DFT results

With r2SCAN meta-GGA, we obtain for NaMgAs (P4/nmm) a shear modulus of 23 GPa and a Young's modulus of 56 GPa.

With r2SCAN meta-GGA, we obtain for FeZnSi2N4 (No. 4) a bulk modulus of 209 GPa.

Calculations on the (111) face of AlVFe2 (No. 225) (spin-restricted) with r2SCAN meta-GGA (remark: may be polar) yield a surface energy of 3.9 J/m².

With r2SCAN meta-GGA, we obtain for Ti5In2N3 (No. 166) a magnetic moment of 0.0 μB per atom.

With r²SCAN+rVV10, we obtain for Hg4MgS5 (No. 82) a shear modulus of 14 GPa and a Young's modulus of 40 GPa.

Measurements on GaEr (Cmcm) find an ordered moment of 8.7 μB (for Er, 3 K, high-resolution neutron powder diffraction). With r2SCAN meta-GGA, we obtain for GaEr (No. 63) (remark: 4f moments left out) a largest atomic moment of 0.08 μB, a magnetisation of 0.06 T, a size of the spin polarisation at Fermi level of 36 % and a lead of parallel spins over the best other order of 7 meV per magnetic atom.

Calculations on Al3AsS3 (Pmn21) with r²SCAN+rVV10 yield a formation energy of -1.0 eV per atom.

With HSE06 hybrid DFT, we obtain for CuAg2PSe4 (No. 82) a magnetic moment of 0.0 μB per atom.

Calculations on ZnCs2Te2 (No. 132) with r²SCAN+rVV10 yield a bulk modulus of 16 GPa.

Calculations on the (101) face of OsWSc (No. 74) with r2SCAN meta-GGA yield a surface energy of 2.7 J/m².

Calculations on MgIn6TiB8O24 (No. 148) with r2SCAN meta-GGA yield a bulk modulus of 167 GPa.

Calculations on In14Ni12RbCs (No. 10) with r²SCAN+rVV10 yield a density of 7.49 g/cm³, an energy above competing phases of 12 meV/atom, a cohesive energy of 3.70 eV/atom and a states at Fermi level of 0.42 per eV per atom.

With HSEsol, we obtain for ZnGeO3 (No. 15) a magnetic moment of 0.0 μB per atom.

Experiment gives CuLa2O4 (Cmce) an ordered moment of 0.6 μB (for Cu, neutron diffraction). With r²SCAN+U+rVV10, we obtain for orthorhombic CuLa2O4 a largest atomic moment of 0.60 μB, a magnetisation of 0.00 T and a lead of parallel spins over the best other order of -185 meV per magnetic atom.

Calculations on AlCo2Te (No. 139) with r2SCAN meta-GGA yield a shear modulus of 31 GPa and a Young's modulus of 77 GPa.

Calculations on a Ni dopant on a Sn site (Ni_{Sn}) in SnAl2MgN4 (No. 7) with r²SCAN, against HSE06's band edges yield a defect's donor level, below the conduction-band bottom of 2.62 eV, a defect's acceptor level, above the valence-band top of 1.38 eV and a depth of Ni's deepest level of 1.38 eV.

With r2SCAN meta-GGA, we obtain for Zr6SiSb2 (P-62m) a theoretical band gap of 0.0 eV.

Calculations on the (110) face of IrNiGe2 (No. 14) (spin-restricted) with r²SCAN+rVV10 yield a work function of 5.0 eV.

With r2SCAN meta-GGA, we obtain for Zr2KN3 (No. 160) a volume of 14 Å³ per atom.

Calculations on AlRu2Si (No. 225) with r²SCAN, from the Fermi surface yield a mean plasma frequency of 6.69 eV.

With DFT (PBEsol), we obtain for the (401) face of La2BC (No. 12) a surface energy of 0.6 J/m².

Calculations on CaNiSb (F-43m) with r2SCAN meta-GGA yield a volume of 22 Å³ per atom.

With HSE06+D3, we obtain for InBiF8 (No. 2) a theoretical band gap of 4.4 eV.

With HSE06 hybrid DFT, we obtain for NaLiGd2Mg2Si2O8F4 (I41/acd) a theoretical band gap of 6.4 eV.

Calculations on the (001) surface of Ta2Co2GeSi (P21/m) (no spin) with r2SCAN meta-GGA yield a surface energy of 2.5 J/m².

With r2SCAN meta-GGA, we obtain for the (110) face of Os4Sm3Ge13 (No. 223) a work function of 4.2 eV.

With r2SCAN meta-GGA, we obtain for Bi10Nb20Ta35Cs (No. 83) a formation energy of 0.0 eV per atom.

Calculations on ZnLa2O4 (No. 139) with HSE06 hybrid DFT yield a volume of 15 Å³ per atom.

With HSE06 hybrid DFT, we obtain for GaTi2P3O12 (No. 167) a volume of 13 Å³ per atom.

Calculations on SnHfBa2O6 (No. 225) with HSE06 hybrid DFT yield a volume of 14 Å³ per atom.

Calculations on Ra2Ba2O(O2)3 (P2/m) with G0W0@r²SCAN yield a theoretical band gap by G0W0 of 4.32 eV.

Calculations on YRbS2 (No. 166) with r2SCAN meta-GGA yield a formation energy of -2.2 eV per atom.